Simulation summary

sulvanite-type Cu3NbTe4 / r²SCAN+rVV10 / calculated Eg^dir: 1.55 eV
CoCrZrO5 (space group Cc) / r²SCAN+U / formation enthalpy: -2.44 eV/atom
pyrite-type platinum diphosphide / an optimally tuned hybrid (PBE-based) / tuned short-range exact-exchange mixing parameter: 15.3 % / spread of the WF selected for tuning: 2.96 Å²
SrW2O7 (space group P21/c) / r2SCAN / crystallographic density Dx: 5.31 g/cm³ / decomposition energy ΔEd (compound minus competing phases): 92 meV per atom / crystal binding energy relative to isolated atoms: 6.33 eV/atom
Cu2MoO5 (space group C2/c) / r2SCAN / formation enthalpy: -1.32 eV/atom
MnTiN (space group P4/nmm), double counting: following, bands: r2scan, kelvin: 600 / r²SCAN+DMFT at 600 K, paramagnetic / charge gap of the paramagnetic DMFT solution: 0.0 eV / maximum single-axis long-lived local moment of the paramagnetic phase from DMFT: 0.80 Bohr magnetons / maximum root-mean-square z component of the instantaneous local moment in DMFT: 2.21 Bohr magnetons
HoFeC2 (space group Cc) / r2SCAN / crystallographic density Dx: 8.40 g/cm³ / decomposition energy ΔEd (compound minus competing phases): 19 meV per atom / electronic density of states at the Fermi level N(EF): 0.11 per eV per atom
ZrMoN (space group P4/nmm) / r2SCAN / volume: 13.5 Å³ per atom
FeF4 (space group I41/amd) / r²SCAN+U / formation enthalpy: -2.11 eV/atom
Hg5GaP2O (space group P-1) / r²SCAN+rVV10 / formation enthalpy: -0.40 eV/atom
Cs2BaTiSe5 (space group Pnma) / HSE06 / calculated band gap: 2.17 eV
YPdAs (space group Pnma) / r²SCAN with spin-orbit coupling / r2SCAN+SOC band gap: 0.00 eV
Be4In3AlB4S16 (space group P-4) / r2SCAN / incompressibility: 72 GPa
indium monobismuthide (space group P4/nmm) / r²SCAN+rVV10 / volume: 30.5 Å³ per atom [experiment: volume 29.88 Å³/atom (diffraction)]
Li2Mn2(SO4)3 (space group Pbcn) / r²SCAN+U / max. atomic moment: 4.23 Bohr magnetons / saturation magnetisation μ_0M_s: 0.00 T / E(lowest non-FM order) − E(FM): -4 meV per magnetic atom
TiNbNi2 (space group P3m1) / r2SCAN (remark: the magnetic order is undecided) / total magnetic moment per atom: 0.39 μ_B/atom
Co2Pd14S7 (space group Fmm2), (100) face / r2SCAN / surface energy per unit area: 1.06 J/m^2
β-Co2As2O7 (space group C2/m) / r²SCAN+U / mass loss as O2 in the first decomposition step: 2.8 %
RbAg2F4 (space group P21/m) / r2SCAN / formation enthalpy: -1.77 eV/atom
ZrNb2O6 (space group P21/c) / a learned potential, at 300 K with vibrations, on a structure that the potential relaxed and DFT didn't / volume at 300 K from a machine-learned potential including vibrational effects: 12.04 Å³ per atom
Mn4Al2B4O12Te (space group I-42m), (112) face / r²SCAN+U / surface energy per unit area: 1.08 J/m^2
CrHfO5 (space group P41212) / r²SCAN+rVV10 / volume: 14.8 Å³ per atom
Mo3B (space group Cmcm) / r2SCAN / total magnetic moment per atom: 0.00 μ_B/atom
TlCu3ZnS3 (space group Pmm2) / HSE06 / calculated Eg^dir: 1.74 eV